Simulation summary

Calculations on the (110) face of AlFe₂Si in Fm3̄m, no. 225 (3.9 Å thick) with PBEsol (remark: doubtful) yield a work function of 4.86 eV. With PBEsol, we obtain for the (110) surface of cubic Mn3Ga in Fm-3m (4.0 Å film) (remark: not the ground state; doubtful) a work function of 4.84 eV. Calculations on the (010) face of W₂Co₂BP in Pmn2₁, no. 31 (11.7 Å thick) with PBE yield a work function of 4.85 eV. Calculations on the (001) surface of rock-salt TiN in Fm-3m (14.9 Å film) with PBEsol yield a work function of 2.99 eV. Measurements on TiN (Fm-3m) find a work function of 3.74 eV (approximate value). Calculations on the (001) face of MnP-type nickel monosilicide in Pnma, no. 62 (5.5 Å thick) with PBEsol yield a work function of 4.33 eV. Measurements on NiSi (Pnma) find a work function of 4.84 eV (approximate value). Calculations on the (010) face of Sn₃Ge₂Pb in Imm2, no. 44 (6.7 Å thick) with PBEsol yield a work function of 4.51 eV. With PBEsol, we obtain for the (010) face of Fe₂SbAsS₂ in P1̄, no. 2 (5.4 Å thick) (remark: doubtful) a work function of 4.50 eV. With PBEsol, we obtain for the (112̄0) face of Be₂YTaSi₂ in P3̄m1, no. 164 (7.4 Å thick) a work function of 4.24 eV. Calculations on the As_O defect in a sheet of tin monoxide (As doping level: 12.5%) with LDA yield a work function of 4.73 eV. Calculations on the (010) surface of TiNbB2 in Amm2 (8.2 Å film) with LDA yield a work function of 3.70 eV. With PBE, we obtain for the (0001) face of hcp ruthenium in P6₃/mmc, no. 194 (6.4 Å thick) a work function of 4.97 eV. Measurements on it find a work function of 5.52 eV (single crystal, (0001) face, photoemission). Calculations on the (112̄0) face of WC-type niobium nitride (4.4 Å thick) with PBEsol yield a work function of 3.87 eV. When NbN (phase not stated) is measured, the work function is 3.92 eV. With LDA, we obtain for the (100) face of AgCuAl in Imm2, no. 44 (6.0 Å thick) a work function of 4.20 eV. Calculations on the (100) face of CaMnZn₂ in P4/nmm, no. 129 (4.0 Å thick) with LDA yield a work function of 1.97 eV. Calculations on the (100) face of BaIn₄ in I4/mmm, no. 139 (7.4 Å thick) with r²SCAN yield a work function of 3.88 eV. Calculations on the (100) face of RuNiSi₂ in Pmn2₁, no. 31 (9.0 Å thick) with rVV10 yield a work function of 4.86 eV. With LDA, we obtain for a free-standing 2D crystal of 1T-niobium diselenide in P3̄m1, no. 164 (4 ML) a work function of 5.10 eV. In the lab, NbSe2 (P63/mmc) shows a work function of 5.9 eV. With HSE06, we obtain for the (112̄0) face of ordered Mg₂Si₀.₅Ge₀.₅ in R3̄m, no. 166 (6.7 Å thick) (remark: doubtful: the step to a band edge, which was taken from another method's bands, may not hold here) a work function of 4.20 eV. Calculations on a free-standing 2D crystal of AuSbS₂ in P4mm, no. 99 (2 ML) with LDA (remark: doubtful) yield a work function of 5.23 eV. With r²SCAN, we obtain for a (001) slab of W₂Mo₅ (around 10 Å thick, {411} surface in the parent cubic setting, substitutional Ru on the outermost Mo sites) a work function of 4.22 eV. Calculations on a sheet of HfTe2 with PBE (remark: doubtful) yield a work function of 4.70 eV. Calculations on the (100) surface of TaMo in Cmmm (9.6 Å film) with PBE yield a work function of 3.89 eV. With PW91, we obtain for the (001) face of TaW₂ in Fmmm, no. 69 (13.6 Å thick) a work function of 4.48 eV. With r²SCAN, we obtain for the (001) face of anti-rutile dititanium nitride (4.5 Å thick) a work function of 3.43 eV.